Calculated properties

We ran GLLB-SC on Sb2SSeTe (#160) (biaxial ε∥ = +0.75%, (0001) plane) and found that its calculated energy band gap is 0.82 eV.
When Ga3AlN4 (Cmmm) is calculated with PET-MAD-S 1.6 (machine-learned potential) (remark: without LO-TO splitting), the highest-frequency Γ mode without LO–TO splitting is 684 1/cm.
We ran PBE on Ca2SrZr3O9 (#123) and found that its volume is 14.3 Å³/atom.
We ran PBEsol on AlBiFe2O6 (#146) (uniaxial strain ε = +1.5% along [0001]) and found that its calculated lowest direct band-gap energy E_dir is 0.496 eV.
We ran HSE03 on ordered Sc0.6Ga0.4N (#139) (using the Sc3In2N5 cell parameters) and found that its calculated lowest direct band-gap energy E_dir is 0.862 eV.
Experiment gives Pb2ScNbO6 (alloy, Pm-3m) a band gap of 3.2 eV (optical absorption edge). When Pb2ScNbO6 (#25) is calculated with rev-vdW-DF2, the calculated energy band gap is 2.41 eV.
We ran MACE-MPA-0 (machine-learned potential) on Ag2Te (I4/mmm) and found that its relative energy E_rel (reference: P21/c structure) is 27.26 meV per atom.
We ran rigid-ion Morse (force field) on Cu2ScAlO4 (#164) (remark: without LO-TO splitting) and found that its highest-frequency Γ mode without LO–TO splitting is 918 1/cm.
In experiments on unstrained NaNO2 (Imm2), the optical gap is 3.14 eV (293.15 K, optical absorption edge). We ran HSE06@PBE on NaNO2 (Imm2) (-1% uniaxial strain along [010]) and found that its calculated lowest direct band-gap energy E_dir is 4.601 eV.
We ran PET-OMAD-S (machine-learned potential) on Mg2Pb2SeTe3 (#42) and found that its lowest ω_opt(Γ) (< 0 if imaginary) is 35.32 1/cm.
When Mo5Ge3 (#193) is calculated with PET-OMat-S (machine-learned potential), the volume is 15.4 Å³/atom.
We ran MACE-MPA-0 (machine-learned potential) on Ta2Si (I4/mcm) (+2% biaxial strain in the (100) plane, other dimensions held) and found that its elastic strain energy is 20.77 meV per atom and its mean in-plane normal stress in the tension-positive convention is 9.909 GPa.
As measured, PbSe (Fm-3m) has a shear modulus of 26.2 GPa (isotropic average of measured elastic constants), a Young's modulus of 64.3 GPa (polycrystal, PECS sintered, resonant ultrasound spectroscopy), a C11 of 124 GPa (cubic), a C12 of 19.8 GPa (rock salt, 195.8 K) and a C44 of 15.53 GPa (cubic, single crystal, 298 K). We ran vdW-DF-cx on rock-salt PbSe (Fm-3m) and found that its arithmetic mean of the Voigt and Reuss shear moduli is 29.25 GPa, its Hill-averaged Young's modulus is 73.80 GPa, its elastic tensor component C11 is 134.9 GPa, its elastic tensor component C12 is 9.91 GPa and its elastic tensor component C44 is 16.61 GPa.
We ran r²SCAN on Mn3Al4O6F6 (#217) and found that its total magnetic moment per atom is 0.77 μ_B/atom.
We ran HSE06 on Y2Hf2O7 (#227) (using the Y2Ru2O7 cell parameters) and found that its calculated lowest direct band-gap energy E_dir is 4.315 eV.
We ran SevenNet-0+D3(BJ) (machine-learned potential) on InTe (P63/mmc) (remark: without LO-TO splitting) and found that its highest-frequency Γ mode without LO–TO splitting is 206 1/cm.
We ran r²SCAN on NaNbOH3 (#2) (under an applied pressure of 9 GPa) and found that its average DOS within approximately ±0.4 eV of the Fermi level is 0.184 states/eV per atom.
When PbMnTiO4 (I4mm) is calculated with rev-vdW-DF2, the volume is 12.7 Å³/atom.
We ran revPBE+D3(BJ) on GeSi4C4Sn (#160) (biaxial ε∥ = +1.6%, (0001) plane) (remark: doubtful) and found that its elastic strain energy is 7.159 meV per atom.
In experiments on NbN (phase not stated), the formation enthalpy is -59 kcal/mol, or -1.28 eV/atom (298 K). We ran PBEsol on NbN (#186) and found that its E_f is -0.92 eV per atom.
We ran rSCAN on TiHf2NbS8 (#35) (remark: doubtful: it includes the strain energy of another functional's geometry) and found that its E_f is -1.44 eV per atom.
We ran GLLB-SC on GaAl2As3 (#44) (under an applied pressure of 4.5 GPa) (remark: doubtful) and found that its conduction-band effective mass is 0.32 m_e.
When a sheet of HfW2S3Se3 (isotropic in-plane strain of +1%) is calculated with PBEsol (remark: doubtful), the VBM depth below vacuum is 5.69 eV.
We ran MACE-MPA-0 (machine-learned potential) on SrCaSn2O6 (#123) (remark: without LO-TO splitting) and found that its highest-frequency Γ mode without LO–TO splitting is 752 1/cm.
When InNbO4 (Cmmm) (+3.6% biaxial strain in the (010) plane) is calculated with GW (G₀W₀@PBEsol), the calculated lowest direct band-gap energy E_dir is 3.085 eV.
When ordered Hf0.5Zr0.5O2 (#115) (biaxial ε∥ = +0.8%, (001) plane) is calculated with LDA, the calculated lowest direct band-gap energy E_dir is 4.108 eV.
We ran PBEsol on SnGe2C3 (#44) (using the SnSi2C3 cell parameters) and found that its mean distance to the closest neighbouring atom is 1.942 Å and its mean Ge-site bond distance (CN = 4) is 1.927 Å.
We ran PBEsol on NaLaZr2O6 (Imm2) and found that its E_f is -3.24 eV per atom.
We ran PBEsol on LiAgSe (#4) (biaxial ε∥ = +1.5%, (001) plane) and found that its cell length a is 4.167 Å, its b-axis lattice constant is 7.984 Å, its lattice parameter c is 6.651 Å, its mass per unit volume is 5.819 g/cm3, its mean distance to the closest neighbouring atom is 2.641 Å and its d_min(Li–first shell) is 2.611 Å.
We ran SevenNet-0+D3(BJ) (machine-learned potential) on LaNbO4 (#115) (remark: doubtful) and found that its E_f is -2.87 eV per atom.
When CdAl2S4 (Fd-3m) (on the lattice of ZnAl2S4) is calculated with WC, the directional harmonic mean hole mass ⟨1/mh*⟩⁻¹ is 0.588 m_e.
Measurements on Sb2Te3 (phase not stated) at ambient pressure find a band gap of 0.3 eV (thermal gap, slowly crystallized samples; zero gap also reported). We ran LDA on β-Sb2Te3 (under an applied pressure of 1 GPa) and found that its calculated energy band gap is 0.00 eV.